Computed values

With DFT (PBEsol), we obtain for the Ba-Mg-Pb compound BaMg2Pb2 (space group P4/nmm) (+0.75% (001) biaxial strain) a volume of 30.0 Å³ per atom. Experiment gives unstrained BaMg2Pb2 (P4/nmm) a volume of 30.27 Å³/atom (diffraction).
Calculations on clausthalite (PbSe) (initial space group R3m) with DFT-LDA yield a volume of 28.1 Å³ per atom. When PbSe (Fm-3m) is measured, the volume is 28.71 Å³/atom (diffraction).
Calculations on KLuS2 (potassium lutetium sulfide) (space group R-3m) with r2SCAN+rVV10 yield a volume of 24.4 Å³ per atom. As measured, KLuS2 (R-3m) has a volume of 24.61 Å³/atom (301 K, diffraction).
With DFT-LDA, we obtain for orthorhombic GeS a volume of 19.1 Å³ per atom. When it is measured, the volume is 20.48 Å³/atom (diffraction).
With SevenNet-0 (machine-learned potential), we obtain for BaSrZr2O6 (space group Cmmm) a volume of 15.0 Å³ per atom.
With DFT (PBEsol), we obtain for NiAs-type CrSb (space group P6_3/mmc) (ferromagnetic order) a volume of 19.3 Å³ per atom. When CrSb (P63/mmc) is measured, the volume is 19.88 Å³/atom (diffraction).
Calculations on WO3 (tungsten oxide) (space group Pm-3m) (uniaxial strain ∥ [110]: -1%) with vdW-DF-C09 yield a volume of 13.8 Å³ per atom. As measured, unstrained WO3 (P21/c) has a volume of 13.22 Å³/atom (diffraction).
Calculations on LiCuS (lithium copper sulfide) (space group F-43m) (P = 8 GPa) with r2SCAN+D3(BJ) yield a volume of 12.6 Å³ per atom.
With vdW-DF2, we obtain for Ti4NbN5 (space group Immm) a volume of 10.5 Å³ per atom.
Calculations on the Ti-Ag-Al compound TiAgAl2 (space group P3m1) with EAM (force field) yield a volume of 17.3 Å³ per atom.
With SevenNet-l3i5 (machine-learned potential), we obtain for the Ti-Ta-Co compound TiTaCo6 (space group P4/mmm) (uniaxial strain ∥ [100]: +2.4%) a volume of 12.0 Å³ per atom.
Calculations on GaAlNSb (space group Cm) with DFT (PBE) yield a volume of 19.0 Å³ per atom.
Calculations on the Pd-Sc-Hg compound Pd2ScHg (space group Fm-3m) with r2SCAN meta-GGA yield a volume of 17.5 Å³ per atom.
With DFT-LDA, we obtain for La2TiFeO6 (lanthanum titanium iron oxide) (space group P4/mmm) a volume of 11.1 Å³ per atom.
With DFT (PBEsol), we obtain for LiLaSb2O7 (space group I-4m2) a volume of 13.7 Å³ per atom.
Calculations on the Ti-Mo compound TiMo7 (space group Im-3m) with SevenNet-0 (machine-learned potential) yield a volume of 15.9 Å³ per atom.
Calculations on SnGe (space group P-6m2) (+3% biaxial strain in the (11-20) plane) with DFT (PBEsol) yield a volume of 29.8 Å³ per atom.
With DFT (PBEsol), we obtain for Mg3HgSTe3 (space group Pmm2) (+1% uniaxial strain along [100]) a volume of 30.9 Å³ per atom.
Calculations on the Na-Y-Pd compound NaYPd10 (space group P6/mmm) (uniaxial strain ∥ [0001]: -1.6%) with DFT (PBEsol) yield a volume of 17.1 Å³ per atom.
Calculations on Ni4TiSi3 (space group R3) with DFT (PBE) yield a volume of 12.1 Å³ per atom.
With r2SCAN meta-GGA, we obtain for MgO4SiZn (space group Imma) (uniaxial strain ∥ [010]: +1.2%) a volume of 9.6 Å³ per atom.
Calculations on MnS (space group P4/nmm) (at 2 GPa) with DFT (PBEsol) yield a volume of 15.6 Å³ per atom. In the lab, MnS (F-43m) at ambient pressure shows a volume of 21.95 Å³/atom (diffraction).
With SevenNet-l3i5 (machine-learned potential), we obtain for Fe3Co (space group Cmmm) (+3% uniaxial strain along [010]) a volume of 11.4 Å³ per atom.
With r2SCAN meta-GGA, we obtain for the Cu-Ga-Sn compound Cu3Ga3Sn2 (space group P4mm) a volume of 17.4 Å³ per atom.
With PET-OMat-S (machine-learned potential), we obtain for the Fe-Pt-Ni compound Fe3PtNi2 (space group C2/m) (+1% (001) biaxial strain) a volume of 12.3 Å³ per atom.
With PET-MAD-S 1.6 (machine-learned potential), we obtain for Cs2F2GaH4Li (space group C2/m) (uniaxial strain ∥ [001]: +1%) a volume of 16.8 Å³ per atom.
Calculations on WP2 (tungsten phosphide) (space group Cmc2_1) (uniaxial strain ∥ [010]: +1%) with PET-MAD-S 1.6 (machine-learned potential) yield a volume of 14.9 Å³ per atom. Measurements on unstrained WP2 (Cmc21) find a volume of 14.64 Å³/atom (diffraction).
With DFT (PBEsol), we obtain for FeMnO6P2 (space group R3m) a volume of 14.0 Å³ per atom.
Calculations on GeScSiTa (space group Pmc2_1) with SevenNet-l3i5 (machine-learned potential) yield a volume of 17.0 Å³ per atom.
With DFT (PBEsol), we obtain for zinc blende CdSe (+2% (001) biaxial strain) a volume of 28.5 Å³ per atom. Experimentally, unstrained CdSe (P63mc) has a volume of 28.05 Å³/atom (diffraction).
With rigid-ion Morse (force field), we obtain for MgZn3O4 (magnesium zinc oxide) (space group Cm) a volume of 11.7 Å³ per atom.
Calculations on N3PPt (space group Amm2) with DFT (PBEsol) yield a volume of 15.3 Å³ per atom.